At the optB88-vdW level, V2NAs (space group P63/mmc) shows a density of electronic states g(E) within roughly 0.2 eV on either side of the Fermi level of 0.857 states/eV per atom.

According to HSE, ordered GaAs$_{0.75}$P$_{0.25}$ (space group Amm2) has a crystal density of 4.718 g/cm3, a mean nearest-neighbor separation of 2.415 Å, a lattice parameter a of 3.982 Å, a lattice constant b of 9.763 Å, a unit-cell edge length c of 9.680 Å and an average bond length from As to its 4 closest atoms of 2.457 Å.

According to r²SCAN, BaAgSb (space group P6$_{3}$/mmc) (remark: without LO-TO splitting) has a highest optical phonon frequency at Γ of 142 1/cm.

At the GGA-PBEsol level, CdSiN$_{2}$ (space group I-42d) shows a volume of 11.7 Å3/atom.

At the PET-OMat-S (machine-learned potential) level, BaCu$_{2}$As$_{2}$ (space group P4/nmm) (on the lattice of BaCu2Sb2) (remark: without LO-TO splitting) shows a highest optical phonon frequency at Γ of 148 1/cm.

At the DFT-LDA level, beta-lead(IV) oxide (space group P4$_{2}$/mnm) (+1.5% biaxial strain in the (110) plane) (remark: without LO-TO splitting) shows a highest optical phonon frequency at Γ of 624 1/cm. Experiment gives unstrained PbO2 (P42/mnm) a highest zone-centre phonon of 653 cm⁻¹ (Raman).

According to MACE-MPA-0 (machine-learned potential), Hg$_{2}$Zn$_{3}$Se$_{4}$Te (space group R3m) has a modulus of rigidity (Hill average) of 17.17 GPa, a Young's modulus (Voigt–Reuss–Hill average) of 45.80 GPa, a C11 of 72.26 GPa, a C12 of 32.91 GPa, a C13 of 28.88 GPa and a C33 of 88.41 GPa.

According to r²SCAN, ScZrRuCo (space group F-43m) (on the lattice of ScZrRuIr) (remark: doubtful: the cells may be in different spin or electronic states, so their differences needn't come from the stated change; without LO-TO splitting) has a highest optical phonon frequency at Γ of 246 1/cm.

According to r²SCAN, SrNiCu$_{2}$ (space group R3m) has a ρ(300 K) of 6.5 μΩ-cm.

According to SCAN+rVV10, Al$_{6}$WO$_{12}$ (space group R-3) (remark: doubtful) has a m$_{e}$* of 6.49 m_0.

According to GGA-PBEsol, Mg$_{2}$SnSiAs$_{4}$ (space group I-4) has a m$_{e}$* of 0.10 m_0.

According to PET-OMat-S (machine-learned potential), BaMg$_{6}$Al$_{2}$ (space group P4/mmm) has a volume of 25.2 Å3/atom.

At the GFN1-xTB (tight binding) level, SnGeSi (space group P3m1) (-2% biaxial strain in the (0001) plane) shows a volume of 25.4 Å3/atom.

According to DFT-LDA, TaNbVN$_{3}$ (space group P-6) has a density of electronic states g(E) within roughly 0.2 eV on either side of the Fermi level of 0.259 states/eV per atom.

At the GW (G₀W₀@r2SCAN) level, BaCu$_{2}$HfS$_{4}$ (space group I222) (+1.2% uniaxial strain along [100]) shows a theoretical E$_{gap}$ of 2.17 eV.

At the HSE level, Sr$_{2}$RuHgO$_{6}$ (space group C2/m) (on the lattice of Sr2RuZnO6) shows a magnetic moment per atom of 0.20 μB per atom.